formula; symmetry; case; theory; bulk modulus [GPa]; experimental value
Cu1 Ru1 Ta2; I4/mmm; -; r²SCAN; 229; -
N3 Sn1; R-3m; -; PET-OMAD-S (machine-learned potential); 99; -
rock-salt RbCl; -; 1 GPa; GGA-PBE; 19; RbCl (rock salt, Fm-3m) at ambient pressure: bulk modulus 16.2 GPa (single crystal, 295 K, adiabatic, ultrasonic pulse)
L12 LaPd3; Pm-3m; -; GGA-PBEsol; 132; -
half-Heusler MgNiSb; F-43m; -; GGA-PBEsol; 93; -
Ba; Im-3m; 4.5 GPa; GGA-PBEsol; 20; Ba (bcc, Im-3m) at ambient pressure: bulk modulus 9.6 GPa
CdHgSe2; P-4m2; -; PET-OMAD-S (machine-learned potential); 51; -
Cd2SeS; P-4m2; -; GGA-PBEsol; 57; -
B2 NiAl; Pm-3m; 7.5 GPa; GGA-PBE; 191; NiAl (Pm-3m) at ambient pressure: bulk modulus 166 GPa
wurtzite BP; P63mc; at 16 GPa; GGA-PBEsol; 228; BP (F-43m) at ambient pressure: bulk modulus 172 GPa
W3Ta; P42/mmc; -; GGA-PBEsol; 288; -
Be1 Hg1 S2; P3m1; -; PET-MAD-S 1.6 (machine-learned potential); 68; -